wurtzite carborundum, -1.5% [11-20] uniaxial strain, lateral dimensions fixed | SevenNet-l3i5 (machine-learned potential) | strain energy: 2.932 meV/atom | uniaxial normal stress (compression negative): -6.008 GPa
AuAg2Bi2 (Cmce), -1.2% biaxial strain in the (100) plane | DFT (PBEsol) | computed electronic band gap: 0.00 eV
cubic ordered Ga0.25Al0.75N (No. 215) | revPBE | volume per atom: 11.1 Å³ per atom
trigonal C4 Ge2 Hf3 Ta3 (No. 156) | PET-OMat-S (machine-learned potential) (remark: doubtful: it includes the strain energy of another functional's geometry) | formation energy: -0.05 eV atom⁻¹
trigonal Al1 Ga2 N3 (No. 156) | PET-OMat-S (machine-learned potential) | formation energy: -0.82 eV atom⁻¹
monoclinic zinc tungsten oxide (ZnWO4) (No. 13), -2% (100) biaxial strain | DFT (PBE) | unit-cell parameter a: 4.830 Å | lattice parameter b: 5.702 Å | c: 4.879 Å | density: 7.743 g/cm3 | average nearest-neighbor distance: 1.887 Å | shortest W nearest-neighbour distance: 1.811 Å; vs lab value: ZnWO4 (wolframite, P2/c): a = 4.68, b = 5.712, c = 4.933 Å (powder x-ray diffraction, on the paper's own axes); unstrained ZnWO4 (P2/c): density 7.87 g/cm³
hexagonal Al1 Au2 Mg1 (No. 194), uniaxially strained by -1% along [0001] | DFT (PBE) | unit-cell parameter a: 4.421 Å | c: 8.628 Å | density: 10.12 g/cm3 | average nearest-neighbor distance: 2.721 Å | shortest Au nearest-neighbour distance: 2.660 Å | longest Au–X distance (X = first-shell neighbor): 2.958 Å
CuAu3 (Pm-3m) | PET-OMat-S (machine-learned potential) | volume per atom: 16.5 Å³ per atom; vs lab value: volume 15.58 Å³/atom (diffraction)
AlBN2 (P3m1), at 8 GPa | rev-vdW-DF2 | computed electronic band gap: 0.16 eV
tetragonal O2 Sc2 Se1 (No. 139) | AM05 | computed minimum vertical band gap: 2.013 eV
WTi2ReS8 (P-6m2), +1.6% biaxial strain in the (0001) plane, other dimensions held | PBE+D3(BJ) (remark: doubtful: the cells may be in different spin or electronic states, so their differences needn't come from the stated change) | largest atomic spin magnetic moment: 0.050 μ_B | strain energy: 5.619 meV/atom
rhombohedral Cl3 Cs2 I3 Pb1 (No. 160) | DFT (PBEsol) | density: 4.567 g/cm3 | average nearest-neighbor distance: 2.966 Å | unit-cell parameter a: 7.999 Å | c: 18.90 Å | average distance from the Pb site to its 3 nearest neighbors: 2.564 Å
Sn3C2Ge (P63mc) | rev-vdW-DF2 | density: 6.232 g/cm3 | average nearest-neighbor distance: 2.281 Å | unit-cell parameter a: 3.797 Å | c: 19.33 Å | average first-shell bond length around the Sn site: 2.270 Å
cubic perovskite SrNbO3 (Pm-3m) | DFT (PBEsol) | volume per atom: 13.0 Å³ per atom; vs lab value: SrNbO3 (Pnma): volume 13.07 Å³/atom (diffraction)
rhombohedral Li1 Sb1 Se2 (No. 166) | DFT (PBEsol) | K0: 43 GPa
trigonal Al5 As6 In1 (No. 156) | GFN1-xTB (tight binding) | volume per atom: 22.4 Å³ per atom